First-principles data

Crystal  Symmetry  System  Method  Remark  Calculated direct band gap [eV]  measured
8H-SiC  P6₃mc, no. 186  -  r2SCAN+D4  -  3.275  SiC (cubic, F-43m): smallest direct gap = 6.0 eV (300 K)
BeZn2S3  Imm2  at 3 GPa  HSE  -  4.222  -
hexagonal BaCaBO₃F  P-6, no. 174  -  HSE  -  5.080  -
orthorhombic GaSe  Pnnm, no. 58  -  PBEsol+D3(BJ)  -  1.513  GaSe (phase not stated): smallest direct gap = 2.02 eV (single crystal, 298 K)
trigonal CsGeSbCl₆  P312, no. 149  cell parameters taken from CsGeSbBr₆  r2SCAN0  -  4.513  -
monoclinic HfO₂  P2₁/c, no. 14  -  r2SCANh  -  5.488  smallest direct gap = 5.61 eV (monoclinic, powder, 300 K, diffuse reflectance)
monoclinic Al₄BNPAs₃  Cm, no. 8  -  BLYP  doubtful: the gap is so narrow that the bands may be crossed or inverted  0.130  -
wurtzite CdTe  -  (11-20) in-plane biaxial strain of +0.75%  r²SCAN  -  1.127  CdTe (P63mc): band gap = 1.47 eV (film, UV-Vis absorption)
15R-ZnS  -  +1.6% (0001) biaxial strain, out-of-plane dimension fixed  r2SCANh  -  3.292  unstrained ZnS (zincblende, F-43m): band gap = 3.68 eV (300 K)
monoclinic ZrTi₂O₆  Cm, no. 8  -  r2SCAN+D3(BJ)-ATM  -  3.435  -
trigonal MgAg₂Te₂  P-3m1, no. 164  -  r2SCANh  -  1.655  -
M'-YTaO₄  P2/c, no. 13  (010) in-plane biaxial strain of -1%  HSE  -  6.133  unstrained YTaO4 (C2/c): optical gap = 5.0 eV (single crystal, absorption edge from Tauc plots of polarized transmittance)
Pb6CdSe7  I4/mmm  +1% biaxial strain in the (110) plane  ωB97X  doubtful: the k-mesh, or the interpolation on it, may be too coarse  7.764  -
Tl3TaTe4  I-43m  -  HSE  -  2.231  -
MgHg2Zn3S6  P3m1  at 1.5 GPa  GW (G0W0 from HSE06)  -  2.217  -
monoclinic Ag₂CdGeS₃Se  Cm, no. 8  -  HSE  -  1.416  -
monoclinic BiSBr  P2₁/m, no. 11  (100) in-plane biaxial strain of +1.6%  GW (G0W0 from PBE)  -  2.643  BiSBr (Pnma): smallest direct gap = 2.25 eV (nanostructure, optical absorption)
orthorhombic ordered Sn₀.₁₂₅Ge₀.₁₂₅Si₀.₇₅  Pmm2, no. 25  +4.5% shear deformation between [010] and [001]  LDA  doubtful: the gap is so narrow that the bands may be crossed or inverted  0.273  -
monoclinic LaInF₄  C2/c, no. 15  -  HSE  -  4.051  -
tetragonal Cd₃WN₄  I-42m, no. 121  -  HSE  -  2.879  -
YAgTe2  Pmm2  -  HSE  -  1.166  -
hexagonal KLiTe  P6₃/mmc, no. 194  -  LDA  -  2.496  -
monoclinic BaSnO₃  C2/m, no. 12  -  HISS  -  4.836  BaSnO3 (Pm-3m): smallest direct gap = 3.5 eV (single crystal, onset of direct absorption, approximate, ellipsometry)
cubic PtS₂  Fd-3m, no. 227  -  MS-B86bl  -  1.645  -